AuCu5 intermetallic in P-62m, (10-10) surface, 3.9 Å thick film by DFT-PBEsol → calculated band gap 0.00 eV
Nb5In intermetallic in P4/mmm by DFT-PBEsol → density of electronic states g(E) within roughly 0.2 eV on either side of the Fermi level 0.770 states/eV per atom
ordered Cd2Si0.5Ge0.5Se4 in Amm2 by MACE-MPA-0+D3(BJ) (machine-learned potential) → enthalpy of formation -0.48 eV atom⁻¹
NaScTiSnO6 in R3 by RPA@r2SCAN → enthalpy of mixing ΔH_mix from the R3 end members NaScTi2O6 and NaScSn2O6 -0.489 meV/atom
CaPS3, sheet by DFT-HSE06 → electron affinity (EA) 3.76 eV
SrCo4Ge6 in I-42m by SevenNet-0 (machine-learned potential) → modulus of rigidity (Hill average) 29.46 GPa, VRH Young's modulus 81.00 GPa, elastic stiffness constant C11 154.8 GPa, elastic stiffness constant C12 77.42 GPa, elastic stiffness constant C13 84.02 GPa, elastic stiffness constant C33 173.7 GPa
Nb4VGa3 intermetallic in I4/mcm, (101) surface, 11.1 Å thick film by DFT-PBEsol → electron work function 4.08 eV
titanium niobium nitride (Ti4NbN4) in I4/m, (100) surface, 13.3 Å thick film by r2SCAN+rVV10 → density of electronic states g(E) within roughly 0.2 eV on either side of the Fermi level 0.489 states/eV per atom
Ba3ScNb2O9 in P-3m1, Cs substituting for Ba (site 2 of 2), 1 in 6 by DFT-HSE06 → density of electronic states g(E) within roughly 0.4 eV on either side of the Fermi level 0.156 states/eV per atom
Mn5FeCo6 intermetallic in Cmmm by DFT-PBEsol → magnetic moment per atom 2.06 μB/atom
SrZn intermetallic in Pnma, neutral C_i, in the strontium-rich limit, using a cell of 32 atoms by DFT-HSE06 (remark: doubtful: it includes the strain energy of another functional's geometry) → defect formation energy 1.84 eV
strontium copper germanide (SrCuGe3) in Fmm2 by BEEF-vdW → calculated band gap 0.00 eV
nevskite (BiSe), Ta_Bi (site 1 of 3), site fraction 1/18 by DFT (LDA) (remark: doubtful: the moment doesn't fit the electron count, so bands are partly filled on this k-mesh) → M_tot per cell 1.636 μ_B, maximum site-projected spin moment 0.857 μ_B
MgYCu2 intermetallic in Fm-3m, Ti_Y, site fraction 1/8 by DFT-r2SCAN → density of electronic states g(E) within roughly 0.4 eV on either side of the Fermi level 0.618 states/eV per atom
Ag5RhCo6Al4 in Fmm2 by PET-OMat-S (machine-learned potential) → enthalpy of formation -0.08 eV atom⁻¹
copper fluoride (CuF3) in R-3c, Au_Cu, site fraction 1/8 by WC (remark: doubtful: it includes the strain energy of another functional's geometry) → substitution energy E_sub 1.45 eV
Au2Zn2Al intermetallic in Cmc21 by DFT-r2SCAN → bulk modulus B 96 GPa
A15 Mo3Si in Pm-3n, Pd substituting for Si, 1 in 8 by rMS-RPBEl → density of electronic states g(E) within roughly 0.4 eV on either side of the Fermi level 0.476 states/eV per atom
Au3Ag7Zn intermetallic in P3, Li_Au, site fraction 1/9 by DFT-r2SCAN (remark: doubtful) → density of electronic states g(E) within roughly 0.4 eV on either side of the Fermi level 0.244 states/eV per atom
MgNi2Si2 in I4/mmm by HSE12s → density of electronic states g(E) within roughly 0.2 eV on either side of the Fermi level 0.390 states/eV per atom
γ-CsPbI3 in Pnma by DFT-HSE06 → calculated density 5.038 g/cm3, average nearest-neighbour interatomic distance 3.340 angstrom, length of lattice vector a 10.81 angstrom, lattice parameter b 4.861 angstrom, c 18.09 angstrom, mean nearest-neighbor distance dNN(I) 3.214 angstrom; vs experiment: a = 10.434, b = 4.79, c = 17.761 Å (293 K, diffraction, on the paper's own axes)
Ge3AsP2 in C2/m, 2D slab, layer number N = 1 by DFT (LDA) → average electron effective mass 0.25 m_0
ordered In0.75Al0.25Sb in C2, neutral Va_Sb (next to 1 Al and 3 In), 48-atom supercell, referenced to the pure elements by optB86b-vdW (remark: doubtful: it includes the strain energy of another functional's geometry) → defect formation energy 2.03 eV
alpha-Ga2O3 in R-3c, Ni_Ga, site fraction 1/28 by DFT-r2SCAN → length of lattice vector a 4.985 angstrom, c 13.44 angstrom, average of the 6 shortest interatomic distances from the doping site 2.008 angstrom, volume change per atom -0.012 %
yttrium palladium phosphide (YPd4P2) in P42/mnm, neutral Va_P, 28-atom supercell by MS0 → density of electronic states g(E) within roughly 0.4 eV on either side of the Fermi level 0.538 states/eV per atom
Zr5Ru4Ni intermetallic in P4/mmm by MACE-MPA-0 (machine-learned potential) → bulk modulus B 169 GPa
Mg2Pd3Sn intermetallic in C2/m by DFT-PBEsol → mean atomic volume 16.2 A^3/atom
Ba2AgIn2 intermetallic in C2/m, (010) surface, 7.8 Å thick film by DFT-r2SCAN → electron work function 2.42 eV
barium bismuth sulfide (Ba2Bi2S5) in C2/m, neutral H_i, 36-atom supercell by DFT-PBEsol → calculated largest Eg near the Fermi energy 1.402 eV, calculated E_LUMO − E_HOMO 0.000 eV
wurtzite-derived Zn2PN3, Sn_P, site fraction 1/6 by r2SCAN+D3(BJ)-ATM → substitution energy E_sub 5.01 eV
Sc10Bi5Sb3Te2 in Amm2 by PET-OMat-S (machine-learned potential) → bulk modulus B 60 GPa
zinc tungsten fluoride (ZnWF6) in R-3, Cr_W, site fraction 1/4 by DFT-r2SCAN → substitution energy E_sub -7.16 eV